DFT results

Formula & Space group & Case & Theory & Remark & Result & experiment \\
\hline
Ba$_4$Sn$_3$Ge$_9$ & Cm & +1.6% axial strain along [001] at fixed cross-section & HSE03 & - & density of states within about 0.4 eV of the Fermi level 0.364 states/eV per atom & - \\
L12 TiPd$_3$ & - & - & DFT-HSE06 & - & elastic constant C44 115.1 GPa; Poisson's ratio (Hill average) 0.301; longitudinal speed of sound in a polycrystal 5.547 km/s; transverse speed of sound in a polycrystal 2.958 km/s; elastic Debye temperature 401.9 K & - \\
Zr$_2$SiGe$_3$ & C2 & - & OFR2 & - & density of states within about 0.2 eV of the Fermi level 0.334 states/eV per atom & - \\
Ca2GeS4 & P21/m & +1.2% uniaxial strain along [001] & DFT-r2SCAN & - & energy relative to the unstrained cell 0.625 meV/atom; uniaxial stress, positive in tension 0.829 GPa & - \\
CdBr$_2$ & - & two-dimensional crystal & DFT (LDA) & without LO-TO splitting & top optical phonon 188 cm-1 & - \\
Rb$_4$NaH$_5$ & R-3m & - & DFT-r2SCAN & doubtful & mean electron mass 0.50 m_e & - \\
CoNiCu$_6$ & P4/mmm & - & EAM (force field) & - & bulk modulus 131 GPa & - \\
BaRhO$_6$Br & P312 & - & vdW-DF & - & energy of formation -0.93 eV/atom & - \\
Ca$_2$RuO$_4$ & Cmce & at p = 16 GPa & MACE-MPA-0 (machine-learned potential) & - & volume 11.7 Å³/atom & Ca2RuO4 (Pbca) at ambient pressure: volume = 12.69 Å³/atom (diffraction) \\
ZrTa$_2$Mo$_2$C$_5$ & C2/m & +3% (100) biaxial strain, out-of-plane dimension fixed & PET-OMat-S (machine-learned potential) & - & energy relative to the unstrained cell 39.39 meV/atom; mean in-plane stress, positive in tension 17.32 GPa & - \\
Nb2Co2GaBi & I-42d & - & HSE12s & without LO-TO splitting & top optical phonon 291 cm-1 & - \\
V9Ir & C2/m & - & SG4 & - & density of states within about 0.2 eV of the Fermi level 1.170 states/eV per atom & - \\